First-principles data

compound & symmetry & case & functional & remark & result & lab value \\
\hline
lanthanum tin sulfide La₂SnS₅ & Pbam & Bi substituting for Sn, 1 in 4 & DFT-r2SCAN & doubtful & density of states within about 0.4 eV of the Fermi level 0.154 states/eV per atom & - \\
L-SbOF & Pnma & - & HSE06@PBE & - & theoretical widest gap near the Fermi level 4.237 eV; theoretical gap between filled and empty levels 4.237 eV & - \\
mercury(II) telluride & P3m1 & As substituting for Te, 1 in 18 & DFT-PBEsol & - & lattice constant a 4.581 Å; lattice constant c 7.550 Å; mean distance from the doped site to its 4 nearest neighbours 2.574 Å; change in volume per atom -1.460 % & - \\
Pb₃SSeTe (112̄0) & P3m1 & 8.6 Å film & MACE-MPA-0 (machine-learned potential) & - & surface energy 0.20 J/m2 & - \\
anti-Th3P4-type La₄Sb₃ & - & Pb substituting for Sb, 16.7% Pb & DFT-PBEsol & doubtful & density of states within about 0.4 eV of the Fermi level 0.887 states/eV per atom & - \\
GaAlIn₃N₂Sb₃ (010) & Cm & 6.0 Å film & DFT-PBE & - & ionization energy 4.60 eV & - \\
cesium rubidium thallium chloride CsRbTl₂Cl₆ & F4̄3m & - & PBEsol+D3 & - & mean electron mass 0.29 m_e & - \\
Zn₆S₂SeTe₃ & P3m1 & neutral vacant Zn site (site 3 of 6), 36-atom cell & rSCAN & doubtful: the moment doesn't fit the electron count, so bands are partly filled on this k-mesh & net spin moment of the cell 0.726 μB; largest spin moment on one atom 0.071 μB & - \\
Mo3ReS6Se2 & Cm & Cl substituting for S (site 1 of 6), 16.7% Cl & r2SCAN+rVV10 & - & density of states within about 0.4 eV of the Fermi level 0.182 states/eV per atom & - \\
TaNb3Ru4 & Cmmm & (010) surface, 5.9 Å film & DFT-PBEsol & - & surface energy 3.27 J/m2 & - \\
diantimony trisulfide & C2/m & As substituting for S (3-fold site), 1 in 18 & r2SCAN+D3(BJ) & - & substitution energy 1.46 eV & - \\
B₆N₃AsP₂ (101̄0) & P31m & 13.0 Å film & DFT-PBE & doubtful: it includes the strain energy of another functional's geometry & surface energy -0.47 J/m2 & - \\
Mg7Ti & P-6m2 & Ag substituting for Mg (site 1 of 3), 1 in 21 & DFT-PBE & - & density of states within about 0.4 eV of the Fermi level 0.687 states/eV per atom; spin polarisation near the Fermi level 14.18 %; largest spin moment on one atom 1.135 μB & - \\
RuCoAl2 & Fm-3m & - & r2SCAN+rVV10 & - & density of states within about 0.4 eV of the Fermi level 0.503 states/eV per atom & - \\
NiAs-type magnesium telluride & P6₃/mmc & neutral Te interstitial, 48-atom cell & DFT-r2SCAN & - & largest shift of a host atom 1.295 Å & - \\
titanium nickel germanide TiNiGe & Pnma & - & DFT (LDA) & - & lattice constant a 6.118 Å; lattice constant b 3.670 Å; lattice constant c 7.004 Å; density 7.569 g/cm³; mean distance to the nearest neighbour 2.400 Å; shortest distance between two atoms 2.319 Å & a = 6.244, b = 3.747, c = 7.147 Å (powder, experimental cell quoted from ICSD 53862, on the paper's own axes), density = 7.11 g/cm³ (NiTiSi type, 293 K, X-ray density, X-ray diffraction) \\
hexagonal rhodium monoboride (101̄0) & - & 11.6 Å film & DFT-PBE & - & work function 4.42 eV & - \\
Zn4S3Se & Amm2 & - & DFT-r2SCAN & doubtful: it includes the strain energy of another functional's geometry & energy of formation -0.96 eV/atom & - \\
BN & P-6m2 & sheet, 3 layers & DFT (LDA) & - & mean electron mass 0.51 m_e & - \\
gallium aluminum antimonide GaAl₂Sb₃ & Imm2 & (010)-oriented surface, 6.5 Å film & MACE-MPA-0 (machine-learned potential) & - & surface energy 0.50 J/m2 & - \\
mercury rhenium oxide HgReO₃ & Pm3̄m & In substituting for Re, 1 in 8 & DFT-r2SCAN & - & density of states within about 0.4 eV of the Fermi level 0.518 states/eV per atom & - \\
WSSe & - & Br substituting for S in a sheet, 1 in 12 & DFT-PBE & - & theoretical widest gap near the Fermi level 1.626 eV; theoretical gap between filled and empty levels 0.000 eV & - \\
Zr-Al-Ga-Sn compound Zr₁₀AlGaSn₆ & P3̄1m & Hf substituting for Zr (site 2 of 3), 10% Hf & DFT-PBE & - & density of states within about 0.4 eV of the Fermi level 0.619 states/eV per atom & - \\
WMoS₂Se₂ & P3m1 & - & PBE+D3(BJ) & - & lattice constant a 3.214 Å; lattice constant c 12.45 Å & - \\